First-principles data

compound & symmetry & system & functional & remark & result & experiment \\
\hline
PbTiS$_{3}$ & Pm$\bar{3}$m, no. 221 & at 6 GPa & WC & - & computed energy band gap 0.0 eV & - \\
L11 NiCu & - & - & AM05 & - & density of states N(E) averaged over approximately E$_{F}$ ± 0.2 eV 0.862 states/eV per atom; mean Fermi velocity ⟨v$_{F}$⟩ 3.465 10⁵ m/s & - \\
WC-type NbN & P$\bar{6}$m2, no. 187 & -0.8% biaxial strain in the (0001) plane & MACE-MPA-0 (machine-learned potential) & - & volume 11 Å³/atom & unstrained NbN (P-6m2): volume 10.44 Å³/atom (diffraction) \\
Nb$_{4}$VN$_{5}$ & I4/mmm, no. 139 & +3% biaxial strain in the (100) plane & MACE-MPA-0 (machine-learned potential) & - & volume 11 Å³/atom & - \\
WSe$_{3}$ & P4/nmm, no. 129 & - & DFT (r2SCAN) & doubtful & density of states N(E) averaged over approximately E$_{F}$ ± 0.2 eV 0.289 states/eV per atom & - \\
InVTe$_{4}$ & P2/m, no. 10 & +0.75% biaxial strain in the (001) plane & DFT-LDA & - & density of states N(E) averaged over approximately E$_{F}$ ± 0.2 eV 0.786 states/eV per atom; highest spin magnetic moment among all atomic sites 0.000 μ_B & - \\
BiFeO$_{3}$ & R3m, no. 160 & at 12 GPa & DFT (PBEsol) & - & relative change in volume ΔV/V$_{0}$ -8.295 % & - \\
Fe$_{2}$PtNi & Pmmm, no. 47 & - & DFT (PBEsol) & - & isotropic Poisson ratio (VRH) 0.305; aggregate compressional wave velocity V$_{P}$ 5.329 km/s; polycrystalline transverse sound velocity 2.821 km/s; Debye temperature Θ$_{D}$ from the average sound velocity 408.2 K & - \\
Sr$_{2}$CuO$_{2}$I$_{2}$ & I4/mmm, no. 139 & -2.4% uniaxial strain along [110] & DFT-LDA & doubtful & density of states N(E) averaged over approximately E$_{F}$ ± 0.2 eV 0.137 states/eV per atom; tension-positive uniaxial stress -2.969 GPa & - \\
RuFe2Pt & P4/mmm & - & DFT (PBEsol) & - & magnetic moment per atom 0.0 Bohr magnetons per atom & - \\
NbSiC$_{2}$ & P6$_{3}$mc, no. 186 & - & PET-OMat-S (machine-learned potential) & - & volume 13 Å³/atom & - \\
ordered AlP$_{0.375}$As$_{0.625}$ & R3m, no. 160 & - & DFT (PBEsol) & - & volume 22 Å³/atom & - \\
Sr$_{2}$HfTiO$_{6}$ & P4/m, no. 83 & +0.75% biaxial strain in the (001) plane & DFT (PBE) & - & hole effective mass (harmonic mean over directions) 1.284 mₑ; elastic strain energy 1.175 meV per atom; mean in-plane stress σ$_{∥}$ (positive = tensile) 2.152 GPa & - \\
Ta2WMo2 & Fmmm & +3% biaxial strain in the (001) plane & rSCAN & - & volume 17 Å³/atom & - \\
MgSn & R$\bar{3}$m, no. 166 & - & DFT-LDA & - & volume 23 Å³/atom & - \\
RuCo & P3m1, no. 156 & -0.8% uniaxial strain along [0001] & DFT (PBEsol) & - & magnetic moment per atom 0.6 Bohr magnetons per atom & - \\
rhombohedral SbI$_{3}$ & R$\bar{3}$, no. 148 & +1% biaxial strain in the (0001) plane, other dimensions held & PBE+D3(BJ) & - & elastic strain energy 0.845 meV per atom; mean in-plane stress σ$_{∥}$ (positive = tensile) 0.324 GPa & - \\
CuGaF2Cl2 & P4mm & - & DFT-LDA & doubtful & density of states N(E) averaged over approximately E$_{F}$ ± 0.2 eV 0.204 states/eV per atom & - \\
MgBeZn$_{2}$S$_{4}$ & R3m, no. 160 & - & DFT (PBEsol) & - & bulk modulus B 75 GPa & - \\
HfGeSi$_{2}$O$_{8}$ & Pmmm, no. 47 & at 10 GPa & DFT (r2SCAN) & - & electron band mass 0.55 mₑ & - \\
ordered Ge$_{0.5}$Si$_{0.5}$O$_{2}$ & Cmmm, no. 65 & - & DFT (PBE) & - & G$_{Hill}$ 157.2 GPa; polycrystalline Young's modulus (Hill) 386.1 GPa & - \\
Ta3WC4 & C2/c & -0.8% uniaxial strain along [100] & DFT-LDA & - & density of states N(E) averaged over approximately E$_{F}$ ± 0.4 eV 0.319 states/eV per atom; elastic strain energy 1.119 meV per atom; tension-positive uniaxial stress -4.259 GPa & - \\
MgZnSiO4 & Imma & -1.6% biaxial strain in the (001) plane & DFT (PBEsol) & - & elastic strain energy 3.625 meV per atom; mean in-plane stress σ$_{∥}$ (positive = tensile) -3.537 GPa & - \\
Ru$_{4}$N$_{3}$ & I4/mmm, no. 139 & on the lattice of Nb4N3 & DFT (PBE) & - & density of states N(E) averaged over approximately E$_{F}$ ± 0.2 eV 1.311 states/eV per atom; spin polarisation in the vicinity of the Fermi level -11.91 %; highest spin magnetic moment among all atomic sites 0.355 μ_B & - \\
MnPdF4 & Cmmm & - & MACE-MPA-0 (machine-learned potential) & - & G$_{Hill}$ 28.81 GPa; polycrystalline Young's modulus (Hill) 77.86 GPa & - \\
ordered Sc$_{0.5}$Al$_{0.5}$N & Pmmn, no. 59 & - & DFT (PBE) & - & computed energy band gap 0.9 eV & - \\
SrPbNb$_{2}$O$_{6}$ & P4/mmm, no. 123 & - & DFT (PBEsol) & - & volume 13 Å³/atom & - \\
orthorhombic GeTe & - & - & DFT (PBEsol) & doubtful: it includes the strain energy of another functional's geometry & ΔE relative to the B1 phase 3.16 meV per atom & - \\
BaCaHf2O6 & Amm2 & - & DFT-LDA & - & volume 14 Å³/atom & - \\
Al$_{2}$NP & R3m, no. 160 & - & PET-MAD-S 1.6 (machine-learned potential) & without LO-TO splitting & highest Γ-point phonon frequency 674 cm⁻¹ & - \\
KNaLi$_{2}$Se$_{2}$ & P4mm, no. 99 & +2% biaxial strain in the (001) plane & DFT (PBE) & - & lattice constant a 4.453 Å; c-axis lattice parameter 7.026 Å; mass density 2.788 g cm⁻³; mean nearest-neighbor separation 2.826 Å; shortest Na–neighbor distance in the first coordination shell 3.224 Å & - \\
Ga$_{3}$PAs$_{2}$ & P3m1, no. 156 & on the lattice of In3PAs2 & PET-MAD-S 1.6 (machine-learned potential) & - & G$_{Hill}$ 31.89 GPa; polycrystalline Young's modulus (Hill) 66.97 GPa; elastic modulus C$_{11}$ 68.82 GPa; elastic modulus C$_{12}$ 4.15 GPa; elastic modulus C$_{13}$ 1.44 GPa; elastic modulus C$_{33}$ 71.55 GPa & - \\